{"compound": "CdBa2", "space_group": "I4/mmm, #139", "method": "r2SCAN", "theoretical density [g/cc]": 4.528, "average distance from each atom to its closest neighbor [Å]": 3.630, "unit-cell parameter a [Å]": 4.284, "lattice parameter c [Å]": 15.47, "avg. distance from Cd to its 8 NNs [Å]": 3.630, "lab value": "a = 4.272, c = 15.2 Å (diffraction)"}